DFT results

* Yb3SbBr3 in Pm-3m: r2SCAN+rVV10 ytterbium 5d density of states at the Fermi energy per eV per ytterbium atom 0.014, ytterbium 4f density of states at the Fermi energy per eV per ytterbium atom 0.19, antimony 5s density of states at the Fermi energy per eV per antimony atom 0.00, antimony 5p density of states at the Fermi energy per eV per antimony atom 0.012, bromine 4p density of states at the Fermi energy per eV per bromine atom 0.002
* Mg₂PdGa₃ in Pmm2, no. 25: r2SCAN meta-GGA DOS at EF 0.30 per eV per atom
* AgGaSnTe₄ in I-4, no. 82: r2SCAN+rVV10 incompressibility 30 GPa
* AgAu₂Bi in P4/mmm, no. 123: r2SCAN meta-GGA plasma frequency 7.21 eV, vF,rms 11.7 ×10⁵ m/s, product of resistivity and mean free path 11.4 ×10⁻¹⁶ Ω m², minimum plasma frequency 6.94 eV, maximum plasma energy ħω_p 7.72 eV, resistivity scaling figure of merit ρλ for the best axis 10.2 ×10⁻¹⁶ Ω m²
* KSc(SeO₃)₂ in Pnma, no. 62: HSE06 hybrid DFT computed band gap 5.37 eV [observed: optical gap 5.4 eV (298 K, UV-vis diffuse reflectance)]
* CsK₂CuO₂ in I4/mmm, no. 139: r2SCAN meta-GGA E_form -1.18 eV atom⁻¹
* Fe₃Pt₂ in Fdd2, no. 43: r2SCAN meta-GGA abs(m_spin) on Fe (SOC) 3.18 μB, abs(m_spin) on Pt (SOC) 0.43 μB, net spin magnetic moment including spin–orbit interaction 10.06 μB per formula unit
* Ba₃Al in Pnma, no. 62: r2SCAN meta-GGA Ba 5p electron count per atom (filled states) 6.0, band center ε_5p − EF of occupied Ba states -14.52 eV, Al 3p electron count per atom (filled states) 3.4, band center ε_3p − EF of occupied Al states -0.75 eV
* C11H12CuMoN2O9P2 in P-1: r2SCAN+rVV10 Mo 4d electron count per atom (filled states) 3.4, normalized first moment of the occupied Mo 4d projected density of states about the VBM -4.85 eV, C 2p electron count per atom (filled states) 2.9, normalized first moment of the occupied C 2p projected density of states about the VBM -5.20 eV, P 3p electron count per atom (filled states) 1.2, normalized first moment of the occupied P 3p projected density of states about the VBM -5.63 eV
* Cd₃GeSe₂F₆ in C2/m, no. 12: r2SCAN meta-GGA me* (DOS) 0.32 m_e, effective density of states for electrons at T = 300 K 4.6e+18 cm^-3, energy offset of the second conduction band from the first 1.96 eV, mh* 2.8 m_e, hole density-of-states effective mass 5.8 m_e, effective density of states in the valence band at 300 K 3.5e+20 cm^-3
* Cd₂Fe(PO₄)₂ in P-1, no. 2: r2SCAN+U dNN(P–O) 1.52 Å, dNN(Fe–O) 2.00 Å, dNN(Cd–O) 2.24 Å
* ThOs₂ in Fd-3m, no. 227: r2SCAN meta-GGA distance between nearest osmium atoms 2.72 Å, dNN(Th–Os) 3.19 Å